Calculated properties

Hf3SiC [Pm-3m, no. 221] | AM05 | volume: 16.7 Å³ per atom
AlSnS2 [R-3m, no. 166] | GGA-PBEsol | volume: 20.8 Å³ per atom
Si5CGe4 [I-4m2, no. 119], under an applied pressure of 3 GPa | rMS-RPBEl | volume: 18.3 Å³ per atom
ZrS [P4/nmm, no. 129], +0.8% equibiaxial strain in (110) | PET-OMat-S (machine-learned potential) | volume: 18.3 Å³ per atom [observed: unstrained ZrS (P4/nmm): volume 19.88 Å³/atom (diffraction)]
TaNi5 [P-62m, no. 189], under uniaxial strain of -3% in the [0001] direction | OFR2 | volume: 11.3 Å³ per atom
ordered Sn0.25Si0.75 [Cmcm, no. 63], -1.5% equibiaxial strain in (100) | GGA-PBEsol | volume: 22.7 Å³ per atom
Hf2ZrTiS4Se4 [C2/m, no. 12] | rVV10 | volume: 23.6 Å³ per atom
Ga3B2P5 [Imm2, no. 44] | GGA-PBEsol | volume: 16.3 Å³ per atom